With DFT-PBEsol, we obtain for BGaP2 in P-4m2, #115 a density ρ of 3.824 g/cm^3, a mean NN distance of 2.103 Å, a lattice constant a of 3.472 Å, a lattice parameter c of 5.131 Å and a mean bond length between the B site and its 4 nearest neighbours of 2.041 Å. Calculations on Co2Si2Y in I4/mmm, #139 with PET-OMAD-S (machine-learned potential) yield a Voigt–Reuss–Hill shear modulus of 99.33 GPa, a VRH Young's modulus of 243.7 GPa, an elastic stiffness c11 of 260.2 GPa, an elastic stiffness c12 of 100.4 GPa, an elastic stiffness c13 of 94.21 GPa and an elastic stiffness c33 of 240.4 GPa. Calculations on B2 AgCd (at 6 GPa) with DFT-PBEsol (remark: without LO-TO splitting) yield an ω_max(Γ) of 158 1/cm. With DFT-PBEsol, we obtain for TiTaSi2 in R-3m (remark: without LO-TO splitting) an ω_max(Γ) of 396 1/cm. Calculations on WC-type MoP (ε_[11-20] = -1%, uniaxial) with DFT-PBEsol yield an average DOS within approximately ±0.2 eV of the Fermi level of 0.376 states/eV per atom, a mean Fermi speed of 6.409 10⁵ m/s, a direction-averaged ω_p of 5.601 eV, a direction-averaged ρλ of 10.99 10⁻¹⁶ Ω m², a total energy per atom referenced to zero strain of 1.265 meV atom⁻¹ and a σ (uniaxial, tension positive) of -2.978 GPa. Calculations on TaSiC2 in P3m1 with DFT-PBEsol yield an E_form of 0.0 eV per atom. With r2SCAN+rVV10, we obtain for AsKS2 in R-3m, #166 a directional harmonic mean hole mass ⟨1/m_h*⟩⁻¹ of 1.142 m0. With rigid-ion Morse (force field), we obtain for rhombohedral BaO3Ti (ε_[0001] = +1.5%, uniaxial) (remark: doubtful) a total energy per atom referenced to zero strain of 2.722 meV atom⁻¹ and a σ (uniaxial, tension positive) of 4.511 GPa. Calculations on LiAlTe2 in I-42d with DFT-PBEsol yield a V/N of 30 Å3/atom. Calculations on antifluorite Li2Se with DFT (LDA) yield a directional harmonic mean hole mass ⟨1/m_h*⟩⁻¹ of 0.541 m0. Experiment gives CdSe (F-43m) an electron mass of 0.119 m_e (film, doped, 10.5 nm, 4.2 K, cyclotron resonance). With DFT-PBEsol, we obtain for zincblende CdSe (-1% biaxial strain parallel to (001)) an electron band mass of 0.05 m0. Calculations on ordered Na0.75Li0.25H in Pm-3m, #221 with MS2 yield a calculated E_gap of 4.0 eV. Calculations on Ga2YN3 in P3m1 with DFT-PBEsol yield a calculated minimum direct energy gap of 1.445 eV. With PET-OMAD-S (machine-learned potential), we obtain for AlIn2N3 in I-4m2, #119 an average lattice thermal conductivity at 300 K of 69.73 W/(m K), a lattice thermal conductivity perpendicular to the c axis at 300 K of 80.24 W/(m K) and a κ_l,avg (300 K, no isotope scattering) of 70.27 W/(m K). Calculations on Ta2VN3 in P-6m2 with PET-MAD-S 1.6 (machine-learned potential) yield a lowest optical-branch frequency at the BZ center (negative for an imaginary mode) of 123.5 1/cm. Calculations on CuAu-ordered Ga0.5Al0.5As in P-4m2, #115 (ε_[001] = -2.4%, uniaxial) with HSE06@PBE yield a calculated minimum direct energy gap of 1.730 eV. In the lab, unstrained IrSn (P63/mmc) shows a volume of 19.05 Å³/atom (diffraction). Calculations on NiAs-type IrSn in P63/mmc (+0.8% biaxial strain in the (0001) plane) with PET-OMat-S (machine-learned potential) yield a V/N of 20 Å3/atom. Experiment gives unstrained S2Sn (hP3, P-3m1) a = 3.64 Å. Experiment gives unstrained S2Sn (hexagonal, P-3m1) a density of 4.5 g/cm³. With PBE+D3(BJ), we obtain for 2H-S2Sn (+2% biaxial strain parallel to (0001)) a lattice constant a of 3.741 Å, a lattice parameter c of 5.690 Å, a density ρ of 4.402 g/cm^3, a mean NN distance of 2.603 Å, a shortest Sn nearest-neighbour distance of 2.603 Å and a distance from Sn to its farthest first-shell neighbor of 2.603 Å. With DFT-PBEsol, we obtain for NaS2Tl in R-3m, #166 a calculated E_gap of 0.8 eV. Measurements on Sc (P63/mmc) find a resistivity of 70.9 μΩ cm (in the basal plane, 295 K, handbook value) and a resistivity of 28.7 μΩ cm (α, hcp, along c, 298 K). With DFT (r2SCAN), we obtain for α-Sc a 300 K lattice-scattering resistivity in the basal plane of 83.89 μΩ·cm, a ρ_c (phonon-limited, 300 K) of 34.79 μΩ·cm, a λ of 0.629 and a conduction-electron mean free path at 300 K of 1.887 nm. Calculations on AlScIn2N4 in R-3m with DFT (LDA) yield an electron band mass of 0.50 m0. With DFT (r2SCAN), we obtain for AgN2P in I-42d, #122 a directional harmonic mean hole mass ⟨1/m_h*⟩⁻¹ of 1.302 m0. With MACE-MPA-0+D3(BJ) (machine-learned potential), we obtain for ordered ZnS0.5Te0.5 in R3m, #160 a V/N of 24 Å3/atom. Experimentally, BaSe (Fm-3m) at ambient pressure has a band gap of 3.58 eV. Calculations on rock-salt BaSe in Fm-3m (at 2 GPa) with GW (G0W0@PBE) yield a calculated E_gap of 3.0 eV. With optB86b-vdW, we obtain for tetragonal BaNi2As2 in I4/mmm a V/N of 20 Å3/atom. With DFT-PBEsol, we obtain for delafossite CuO2Y in R-3m, #166 (remark: without LO-TO splitting) an ω_max(Γ) of 679 1/cm. With PET-OMAD-S (machine-learned potential), we obtain for ordered Hf0.5Ti0.5H2 in P4/mmm, #123 (remark: doubtful: it relaxed to a cell whose proportions differ from the given one's by over 8%) an incompressibility of 143 GPa. In the lab, unstrained Br4K2Pd (P4/mmm) shows a volume of 33.79 Å³/atom (diffraction). Calculations on Br4K2Pd in P4/mmm, #123 (ε_[001] = +2%, uniaxial) with DFT (r2SCAN) yield a V/N of 34 Å3/atom. Calculations on MgZnO2 in P-6m2 with rigid-ion Morse (force field) yield a V/N of 11 Å3/atom. With DFT (r2SCAN), we obtain for AgAl in P4/mmm, #123 an average DOS within approximately ±0.4 eV of the Fermi level of 0.336 states/eV per atom and a mixing enthalpy (reference states: Al and Ag, both in space group Fm-3m) of 28.76 meV atom⁻¹. With DFT-PBEsol, we obtain for Sb2AlP3 in I-4m2 an average DOS within approximately ±0.2 eV of the Fermi level of 0.259 states/eV per atom. Calculations on MgO in Fm-3m, #225 (ε_[001] = -0.8%, uniaxial) with rigid-ion Morse (force field) yield a total energy per atom referenced to zero strain of 0.473 meV atom⁻¹ and a σ (uniaxial, tension positive) of -2.016 GPa.